Simulation summary

At the SOGGA11 level, Rh2CdHg3 in Cmmm (-1.5% uniaxial strain along [010]) shows an average DOS within approximately ±0.2 eV of the Fermi level of 0.405 states/eV per atom, a strain energy of 1.235 meV per atom and a longitudinal stress in uniaxial tension (+) or compression (−) of -1.045 GPa.

According to DFT-r2SCAN, hexagonal Ga1 La1 Si1 in P-6m2, no. 187 has an average DOS within approximately ±0.2 eV of the Fermi level of 0.294 states/eV per atom, an unscreened plasma frequency along c of 2.561 eV, a product of resistivity and electron mean free path, averaged over directions of 33.01 10⁻¹⁶ Ω m², a bulk resistivity × MFP, basal plane of 29.47 10⁻¹⁶ Ω m² and a product of resistivity and electron mean free path along the c direction of 43.43 10⁻¹⁶ Ω m².

According to mBEEF, trigonal C4 Nb1 Si1 V2 in P3m1, no. 156 has an average DOS within approximately ±0.2 eV of the Fermi level of 0.564 states/eV per atom.

According to HSE06+D3(BJ), ZrSSe in P-3m1 (on the lattice of PtSSe) (remark: doubtful: it relaxed to a cell whose proportions differ from the given one's by over 8%) has an average DOS within approximately ±0.2 eV of the Fermi level of 0.098 states/eV per atom.

According to WC, Cu2Sb-type manganese aluminum germanide in P4/nmm, no. 129 ([001] axis strained uniaxially by +2%) has an average DOS within approximately ±0.2 eV of the Fermi level of 0.408 states/eV per atom, a spin polarization around the Fermi energy of 8.42 % and a maximum local spin moment of 2.151 μB. Measurements on unstrained MnAlGe (P4/nmm) find an ordered moment of 1.4 μB (powder, for Mn, neutron diffraction).

At the DFT-PBEsol level, hexagonal Ge1 Pd1 Ti1 in P-62m, no. 189 ([11-20] axis strained uniaxially by -0.5%) shows an average DOS within approximately ±0.2 eV of the Fermi level of 0.557 states/eV per atom, a strain energy of 0.241 meV per atom and a longitudinal stress in uniaxial tension (+) or compression (−) of -0.798 GPa.

According to DFT-PBEsol, HfS in P63/mmc (on the lattice of TiS) has an average DOS within approximately ±0.2 eV of the Fermi level of 0.358 states/eV per atom and a mean Fermi velocity ⟨v_F⟩ of 4.877 10⁵ m/s.

At the MS2 level, cubic Al1 Cu1 Li1 Sc1 in F-43m, no. 216 shows an average DOS within approximately ±0.2 eV of the Fermi level of 0.140 states/eV per atom.

According to DFT-r2SCAN, hexagonal C2 Ga1 Ni1 W4 in P-6m2, no. 187 (keeping the V4NiGaC2 lattice) has an average DOS within approximately ±0.2 eV of the Fermi level of 0.712 states/eV per atom.

According to DFT (LDA), LuNi2Si2 in I4/mmm (-2% uniaxial strain along [100]) has an average DOS within approximately ±0.2 eV of the Fermi level of 0.627 states/eV per atom.

At the DFT-r2SCAN level, monoclinic C1 Ge1 V2 in C2/m, no. 12 shows an average DOS within approximately ±0.2 eV of the Fermi level of 0.838 states/eV per atom, a mean Fermi velocity ⟨v_F⟩ of 3.283 10⁵ m/s, a Drude plasma energy ħω_p averaged over directions of 5.176 eV, a product of resistivity and electron mean free path, averaged over directions of 7.787 10⁻¹⁶ Ω m² and an energy relative to the P63/mmc phase of 94.01 meV per atom.

At the DFT-r2SCAN level, tetragonal C2 N2 Nb1 Ti3 in I4/mmm, no. 139 shows an average DOS within approximately ±0.2 eV of the Fermi level of 0.342 states/eV per atom.